Computed values

[HSE03+SOC] Pb3Cd2S3Te2 [R3m]: calculated bandgap = 0.70 eV
[r2SCANh] Ga2PAs [P3m1], -1% biaxial strain in the (0001) plane: calculated bandgap = 1.83 eV [experiment: unstrained Ga2PAs (alloy, F-43m): band gap 2.0 eV (300 K)]